First-principles data

At the HSE06+D3 level, C8H12Cl4N4O2V2 [P-1, No. 2] shows a calculated VBM–CBM gap of 4.17 eV.

At the SevenNet-l3i5+D3(BJ) (machine-learned potential) level, K2Li3Br5 [C2/m] shows an E_f of -1.84 eV atom⁻¹.

At the HSE06 level, Rb2InGaAs2O [Cm, No. 8] (pressure: 3 GPa) shows a longest center-to-vertex distance in the Rb coordination polyhedron of 3.005 Å and a volume change of -8.191 %.

According to PBEsol+SOC, BeCd2Se2Te [P3m1, No. 156] has a m_e* of 0.09 m₀.

According to RS-DDH, XeC2O4F2 [C2/m, No. 12] (pressure: 0.5 GPa) has a calculated VBM–CBM gap of 7.20 eV.

According to PBEsol+DMFT, Y3VCo8 [R3m, No. 160] has a largest paramagnetic-state d-shell local moment at long times of 1.188 μ_B, an instantaneous d-shell moment (maximum over sites) of 2.340 μ_B and a ratio of the quasiparticle effective mass to the band mass of 1.701.

According to r2SCAN, AgAlGeO4 [I-4, No. 82] ((001) in-plane biaxial strain of -2.4%) has a calculated min. direct gap of 1.259 eV.

At the HSE06 level, Y2FeAu [P4/mmm] (-1.5% biaxial strain in the (001) plane) (remark: doubtful) shows a total magnetic moment per atom of 0.50 μB per atom.

According to TPSS, LuVF6 [Fm-3m] has a total magnetic moment per atom of 0.25 μB per atom.

At the PBEsol level, Ag3PO4 [P-43n] (+0.75% biaxial strain in the (001) plane) shows a median photon energy hν for optical transitions of 6.437 eV, a strain energy E_s of 0.306 meV atom⁻¹ and a direction-averaged in-plane stress σ_ip (positive for tension) of 0.672 GPa.

According to r2SCAN, NKN (KNaNb2O6) [Amm2, No. 38] has a calculated min. direct gap of 2.870 eV.

According to SCAN+rVV10, C2H6Zn [P2_1/c, No. 14] (remark: doubtful: it includes the strain energy of another functional's geometry) has an E_f of -0.06 eV atom⁻¹.

At the r2SCAN level, Co5Si [P-3m1, No. 164] shows a total magnetic moment per atom of 1.41 μB per atom.

According to r2SCAN, Al2B3P4As [R3m, No. 160] ((0001) in-plane biaxial strain of -3%) has a V/N of 14.7 Å³/atom.

At the SCAN level, ordered Cd0.75Zn0.25Te [P-43m, No. 215] shows a directionally averaged hole effective mass (harmonic mean) of 0.194 m₀.

According to PBEsol, barium bismuth oxide (BaBiO3) [P-1, No. 2] has a DOS within ~0.2 eV of E_F of 0.058 states/eV per atom.

According to r2SCAN, CuCo3Ni2 [Amm2, No. 38] has a DOS within ~0.2 eV of E_F of 0.915 states/eV per atom, a spin polarization near the Fermi level of -69.62 % and a largest atomic spin magnetic moment of 1.981 μ_B.

As measured, unstrained Bi2Se2Te (alloy, R-3m) has a band gap of 0.25 eV (ARPES at 10-80 K). At the GW (G₀W₀@PBE) level, Bi2Se2Te [R3m, No. 160] ((0001) in-plane biaxial strain of +3%) shows a calculated VBM–CBM gap of 0.42 eV.

At the HSE06 level, Ca4ZnCu5Sn2 [Amm2, No. 38] shows a calculated VBM–CBM gap of 0.00 eV.

According to HLE17, CsH3Cd2S2O10 [C2/m, No. 12] (remark: doubtful) has a directionally averaged hole effective mass (harmonic mean) of 3.380 m₀.

According to AM05, BaHfSb2O8 [P-3m1, No. 164] has a calculated min. direct gap of 2.664 eV.

In the lab, HfO2 (P21/c) shows a volume of 11.53 Å³/atom (diffraction). At the r2SCAN level, monoclinic HfO2 [P21/c] shows a V/N of 11.4 Å³/atom.

Experimentally, Bi2Te3 (R-3m) has a hole mass of 0.21 m_e (300 K). According to TASK, Bi2Te3 [C2] has a directionally averaged hole effective mass (harmonic mean) of 0.412 m₀.

At the rMS-RPBEl level, Sr2HfFeO6 [Fm-3m, No. 225] shows a calculated VBM–CBM gap of 0.00 eV.

According to PET-OMAD-S (machine-learned potential), Ca4Cu8SnGeAs6 [I-42m, No. 121] (remark: without LO-TO splitting) has a highest Γ-point phonon frequency of 253 cm-1.

According to PBEsol, ordered Zn0.5Cd0.5P4 [P-1, No. 2] has a calculated VBM–CBM gap of 0.00 eV.

At the PBEsol level, SrRhCl6 [R-3m, No. 166] shows a lowest Γ-point phonon frequency excluding acoustic modes (imaginary reported as negative) of -37.50 cm-1.

At the r2SCAN level, Sr2ZrTiO6 [P4/mmm] shows a crystallographic density D_x of 5.164 g cm⁻³, an average nearest-neighbor distance ⟨d_NN⟩ of 2.143 Å, an a of 4.052 Å, a c lattice constant of 8.036 Å and a mean distance between the strontium site and the 12 closest atoms of 2.858 Å.

According to r2SCAN+D3(BJ), tin(II) oxide (SnO) [Pmn2_1, No. 31] (+5.4% shear deformation between [001] and [010]) has an average nearest-neighbor distance ⟨d_NN⟩ of 2.121 Å, a distance from tin to the closest atom in its first coordination shell of 2.120 Å and a longest center-to-vertex distance in the Sn coordination polyhedron of 2.136 Å.

At the SevenNet-l3i5 (machine-learned potential) level, Mg8S3O2SeTe2 [Pmm2, No. 25] (remark: doubtful: it relaxed to a cell whose proportions differ from the given one's by over 8%) shows an E_f of -1.39 eV atom⁻¹.

At the r2SCAN+D3(BJ) level, WMo2S3Se3 [Cm, No. 8] shows a calculated min. direct gap of 1.505 eV.

When Ba3SnO (Pm-3m) at ambient pressure is measured, the volume is 32.34 Å³/atom (diffraction). At the r2SCAN level, antiperovskite Ba3SnO [Pm-3m] (at 4 GPa) shows a V/N of 30.1 Å³/atom.